ZrSiS (#129) | revPBE (remark: without LO-TO splitting) | highest Γ-point phonon frequency 336 cm-1 [experiment: highest zone-centre phonon = 347 cm⁻¹ (tetragonal PbFCl-type, single crystal, 300 K, Raman spectroscopy)]